SrMnPb2 (P4/nmm, tetragonal)
functional: PET-OMat-S (machine-learned potential)
V/N: 31.1 Å^3/atom

HfZr2O6 (P-3m1, trigonal)
functional: MACE-MPA-0 (machine-learned potential)
V/N: 11.3 Å^3/atom

VNbC2 (P-6m2, hexagonal)
functional: DFT (PBE)
V/N: 10.1 Å^3/atom

NbSeTe (P63mc, hexagonal)
functional: r2SCAN+rVV10
V/N: 25.0 Å^3/atom

Au2AgBi (P-6m2, hexagonal)
functional: PBE+D3(BJ)
V/N: 22.8 Å^3/atom

Mg2ZnS3 (Immm, orthorhombic)
functional: DFT (PBE)
V/N: 17.5 Å^3/atom

GeAs2STe3 (R3m, rhombohedral)
functional: rev-vdW-DF2
V/N: 25.7 Å^3/atom

KAu4In6 (P-6m2)
functional: LAK
V/N: 25.4 Å^3/atom
experimental value: volume = 22.70 Å³/atom (293 K, diffraction)